Simulation summary

Crystal & Symmetry & Theory & Remark & Result & expt. \\
\hline
monoclinic UV$_2$Se$_6$ & C2/m & r2SCAN+rVV10 & - & energy of formation -1.01 eV/atom & - \\
Nd2Fe15Al2 & R-3m & DFT-r2SCAN & - & bulk modulus 117 GPa & - \\
monoclinic VN$_2$F$_4$ & P2/m & DFT-HSE06 & - & calculated band gap 4.05 eV & - \\
YFe4P12 & Im-3 & DFT-r2SCAN & - & plasma frequency 1.60 eV; rms Fermi velocity 1.73 ×10⁵ m/s; resistivity times mean free path 38.7 ×10⁻¹⁶ Ω m² & - \\
C20H14N2 & P-1 & r2SCAN+rVV10 shifted to the HSE06 gap & - & refractive index at 589 nm (at 40° from c) 1.58; refractive index at 589 nm (at 39° from a) 1.88; refractive index at 589 nm (at 33° from b) 2.38 & - \\
orthorhombic Gd$_3$Ru & Pnma & DFT-r2SCAN & - & nearest neighbours (Gd–Ru) 2.72 Å & - \\
hexagonal Pt$_9$Ga$_3$B$_4$ & P$\bar{6}$2c & DFT-r2SCAN & - & volume 13.5 Å³/atom & volume = 13.21 Å³/atom (diffraction) \\
Nb6Ru5Cu & Immm & DFT-r2SCAN & - & volume 15.7 Å³/atom & - \\
Pb3ZrF10 & Cmcm & DFT-r2SCAN & - & hole mass (along c) 3.9 m_e; hole mass (along a) 16 m_e; hole mass (along b) 42 m_e & - \\
orthorhombic MgZn & Cmmm & DFT-r2SCAN & - & mean Bader charge (Mg) 1.52 e; mean Bader charge (Zn) -1.52 e & - \\
Ag2Pb5Cl12 & C2/m & r2SCAN+rVV10 & - & volume 27.9 Å³/atom & - \\
trigonal VWC & P3m1 & DFT-r2SCAN & - & field gradient Vzz (C) -0.01 ×10²¹ V/m² & - \\
BaAu2SbAs & P21/m & r2SCAN+rVV10 & metallic, and in good metals electrons carry most of the heat & bulk over shear modulus 2.67; longitudinal sound speed 3.43 km/s; transverse sound speed 1.72 km/s; mean sound speed 1.92 km/s; Debye temperature 197 K; minimum lattice thermal conductivity 0.45 W/(m K) & - \\
monoclinic NiAsF & P2/m & DFT-HSE06 & - & calculated band gap 0.00 eV & - \\
orthorhombic SrAuScTe$_3$ & Pnma & r2SCAN+rVV10 & - & electrons per atom (filled shells, Au 5d) 9.8; band centre from the valence band top (filled shells, Au 5d) -4.73 eV; electrons per atom (filled shells, Sc 3d) 1.7; band centre from the valence band top (filled shells, Sc 3d) -2.68 eV; electrons per atom (filled shells, Te 5s) 1.8; band centre from the valence band top (filled shells, Te 5s) -11.55 eV & - \\
rhombohedral Ca$_3$Pt$_7$B$_2$ & R$\bar{3}$m & DFT-r2SCAN & - & mean Bader basin volume (Ca) 12.9 Å³; mean Bader basin volume (Pt) 20.9 Å³; mean Bader basin volume (B) 6.3 Å³ & - \\
tetragonal Nb$_2$RuIr & P4/mmm & DFT-r2SCAN & - & quadrupole coupling size (Ru) 59.7 MHz; highest NQR line (Ru) 17.9 MHz & - \\
triclinic C$_9$H$_{12}$N$_4$O$_3$ & P$\bar{1}$ & r2SCAN+rVV10 & - & nearest neighbours (H–O) 0.99 Å; nearest neighbours (H–N) 1.04 Å; nearest neighbours (C–H) 1.07 Å; nearest neighbours (C–O) 1.25 Å; nearest neighbours (C–N) 1.33 Å & - \\
orthorhombic SrGaO(BO$_3$) & Pbam & DFT-r2SCAN & - & electrons per atom (filled shells, Ga 4s) 0.5; band centre from the valence band top (filled shells, Ga 4s) -5.53 eV; electrons per atom (filled shells, Ga 4p) 0.8; band centre from the valence band top (filled shells, Ga 4p) -3.30 eV; electrons per atom (filled shells, B 2p) 1.0; band centre from the valence band top (filled shells, B 2p) -3.69 eV & - \\
rhombohedral Ba$_3$CeCrS$_6$ & R$\bar{3}$c & r2SCAN+rVV10 & - & energy above hull 0.0 meV/atom; cohesive energy 5.20 eV/atom; density 4.63 g/cm³ & - \\
Sr2Ag4ZnGa3 & P-4m2 & DFT-r2SCAN & - & reflectance (450 nm) 68 %; reflectance (550 nm) 74 %; reflectance (633 nm) 75 %; reflectance (650 nm) 75 % & - \\
tetragonal HfZrMnCo & P4mm & DFT-r2SCAN & - & resistivity times mean free path along worst axis 78.2 ×10⁻¹⁶ Ω m² & - \\
BaSr4Al9 & R-3m & DFT-r2SCAN & - & permittivity at 633 nm (ε1) 1.5; permittivity at 633 nm (ε2) 20 & - \\
monoclinic NiFe$_2$(PO$_4$)$_2$ & P2$_1$ & r2SCAN+U & - & field gradient Vzz (Ni) -1.12 ×10²¹ V/m²; field gradient's asymmetry (Ni) 0.53; quadrupole coupling size (Ni) 4.37 MHz; highest NQR line (Ni) 2.29 MHz & - \\